According to RS-DDH, zinc-blende cadmium(II) telluride (space group F-43m) (+4.5% uniaxial strain along [110], other dimensions held) has a calculated smallest direct gap of 1.231 eV. In experiments on unstrained CdTe (F-43m), the band gap is 1.45 eV (298 K).
At the DFT (r2SCAN) level, greenockite (cadmium(II) sulfide) shows a volume of 25.5 Å³ per atom. In the lab, it shows a volume of 25.12 Å³/atom (diffraction).
According to DFT (r2SCAN), Y2TeSe (space group R3m) (+1.5% uniaxial strain along [11-20]) (remark: doubtful) has a mean Fermi velocity of 2.803 10⁵ m/s.
At the DFT (r2SCAN) level, KSrRhH6 (space group F-43m) (+3% biaxial strain in the (110) plane, other dimensions held) shows a static dielectric constant of 8.7.
At the DFT (r2SCAN) level, Mn2CoAl (space group F-43m) (+1.5% shear strain between [110] and [001]) shows an energy relative to the unstrained cell of 1.072 meV/atom and a shear stress of 1.803 GPa.
According to PET-OMAD-S (machine-learned potential), Al3NP2 (space group P63mc) (remark: without LO-TO splitting) has a highest zone-center phonon frequency of 702 cm⁻¹.
According to DFT (r2SCAN), TiRuIr6 (space group P4/mmm) has a lattice constant a of 5.431 Å, a lattice constant c of 3.848 Å, a density of 19.06 g/cm³ and a mean distance to the nearest neighbour of 2.693 Å.
At the r2SCAN+rVV10 level, CuSn2 (space group R-3m) (on the lattice of AuSn2) (remark: doubtful) shows a mean Fermi velocity of 9.297 10⁵ m/s.
At the PET-OMAD-S (machine-learned potential) level, CaInSe2 (space group P4/mmm) shows a bulk modulus of 50 GPa.
At the hybrid DFT (HSE06) level, CaFe4Ge4Sr (space group Cmmm) (remark: without LO-TO splitting) shows a highest zone-center phonon frequency of 267 cm⁻¹.
At the r2SCAN+D3(BJ) level, α-mercuric sulfide (+1.6% biaxial strain in the (11-20) plane, other dimensions held) shows a calculated band gap of 1.82 eV. Measurements on unstrained HgS (cinnabar (alpha), P3121) find a band gap of 2.1 eV (direct).
According to DFT-PBEsol, ZrTi4MoN6 (space group P3m1) has a lowest optical phonon at the zone centre (negative if imaginary) of 105.3 cm⁻¹.
According to DFT-PBEsol, AlSb (aluminium antimonide) (space group F-43m) (+1.6% biaxial strain in the (110) plane) has a volume of 30.0 Å³ per atom. In the lab, unstrained AlSb (F-43m) shows a volume of 28.86 Å³/atom (diffraction).
According to DFT-PBEsol, Rh5Ru (space group P4/mmm) has a bulk modulus of 304 GPa.
At the optB86b-vdW level, HfCo2In (space group Fm-3m) shows a lowest optical phonon at the zone centre (negative if imaginary) of 166.4 cm⁻¹.
At the DFT-PBEsol level, InGaNAs (space group Pmn21) shows a volume of 18.6 Å³ per atom.
According to DFT (r2SCAN), CN4Si2 (space group Aea2) (+1.5% shear strain between [001] and [100]) has a mean distance to the nearest neighbour of 1.490 Å, a shortest distance from N to its first shell of neighbours of 1.202 Å and a longest distance from N to its first shell of neighbours of 1.732 Å.
At the DFT (r2SCAN) level, C15 Cr2Nb (space group Fd-3m) (+1.5% biaxial strain in the (001) plane, other dimensions held) shows a density of states within about 0.2 eV of the Fermi level of 1.011 states/eV per atom, an energy relative to the unstrained cell of 9.623 meV/atom and a mean in-plane stress, positive in tension of 7.234 GPa.
According to HSE06+D3(BJ), HfSe4Ti (space group P2/m) (+2% biaxial strain in the (100) plane) has a volume of 22.7 Å³ per atom.
According to MACE-MPA-0 (machine-learned potential), Pb3Ge2HgTe6 (space group C2/m) (remark: without LO-TO splitting) has a highest zone-center phonon frequency of 123 cm⁻¹.
At the DFT-PBEsol level, As4BaMg2Sr3 (space group Cm) (+1.5% uniaxial strain along [001], other dimensions held) (remark: doubtful) shows a static dielectric constant of 16.5.
At the PET-OMat-S (machine-learned potential) level, Zn3S2Se (space group I-4m2) (-1% biaxial strain in the (100) plane) shows an energy relative to the unstrained cell of 1.678 meV/atom and a mean in-plane stress, positive in tension of -1.283 GPa.
At the WC level, Mo7Rh (space group P4/mmm) shows a density of states within about 0.2 eV of the Fermi level of 1.065 states/eV per atom.
According to PET-OMat-S (machine-learned potential), IrN2RhSr2 (space group Pmmm) has a lowest optical phonon at the zone centre (negative if imaginary) of 63.71 cm⁻¹.